DFT results

At the PBE+U level, monoclinic Ag3FeP2O8 in C2/m, monoclinic shows a magnetization M of 0.0 μB per atom.
At the DFT (PBEsol) level, hexagonal ordered LaI1.5Br1.5 in P-6, hexagonal shows an effective mass of electrons of 1.77 m0.
According to PET-MAD-S 1.6 (machine-learned potential), LiI in P63mc (-2.25% biaxial strain in the (0001) plane) has a V/N of 32 Å^3/atom. Experiment gives unstrained LiI (Fm-3m) a volume of 27.00 Å³/atom (diffraction).
At the DFT (PBEsol) level, Mg2SnCdO4 in Cm (on the lattice of Mg2SnGeO4) shows an avg. NN distance rNN of 2.071 Å and an average of the 4 shortest interatomic distances from the Cd site of 2.218 Å.